- tetragonal Ni$_{3}$BeZn$_{2}$ [P4/mmm, No. 123]: r²SCAN rigidity modulus 83 GPa, Young's modulus 216 GPa
- rhombohedral Th$_{2}$Zn$_{17}$ [R-3m, No. 166]: r²SCAN rigidity modulus 66 GPa, Young's modulus 164 GPa
- rhombohedral BaTeF$_{6}$ [R-3, No. 148]: r2SCAN+rVV10 rigidity modulus 26 GPa, Young's modulus 66 GPa
- orthorhombic Ca$_{2}$MgPd$_{2}$ [Immm, No. 71]: r²SCAN rigidity modulus 26 GPa, Young's modulus 68 GPa
- orthorhombic Ba$_{2}$CuWO$_{6}$ [Cmc2$_{1}$, No. 36]: r2SCAN+U rigidity modulus 54 GPa
- ThCr2Si2-type LaCo2Si2 [I4/mmm]: r²SCAN rigidity modulus 75 GPa, Young's modulus 184 GPa
- orthorhombic WRe$_{8}$C [Pmn2$_{1}$, No. 31]: r²SCAN rigidity modulus 179 GPa, Young's modulus 465 GPa
- monoclinic BaZnF$_{4}$ (barium zinc fluoride) [P2$_{1}$/c, No. 14]: r²SCAN rigidity modulus 23 GPa, Young's modulus 61 GPa
- Li2Ca5Si4S8 [P-3m1]: r2SCAN+rVV10 rigidity modulus 37 GPa, Young's modulus 93 GPa
- orthorhombic HoCoSn [Pnma, No. 62]: r²SCAN rigidity modulus 51 GPa, Young's modulus 127 GPa
- orthorhombic YTaOsPtSb$_{2}$ [Pmn2$_{1}$, No. 31]: r²SCAN rigidity modulus 64 GPa, Young's modulus 168 GPa
- monoclinic La$_{2}$IrO$_{6}$ [P2$_{1}$/c, No. 14]: r²SCAN rigidity modulus 38 GPa, Young's modulus 99 GPa
- tetragonal DyFeB$_{4}$ [P4/mmm, No. 123]: r²SCAN rigidity modulus 140 GPa, Young's modulus 340 GPa
- tetragonal Y$_{15}$Bi$_{4}$Mg$_{5}$AsSe$_{15}$ [P4/mmm, No. 123]: r2SCAN+rVV10 rigidity modulus 36 GPa, Young's modulus 92 GPa
- thortveitite-type YDS: r²SCAN rigidity modulus 62.4 GPa, Young's modulus 164 GPa [experiment: shear modulus = 65 GPa, Young's modulus = 170 GPa]
- monoclinic Mg$_{4}$Ti$_{2}$Ta$_{3}$N$_{9}$ [C2/m, No. 12]: r²SCAN rigidity modulus 170 GPa, Young's modulus 409 GPa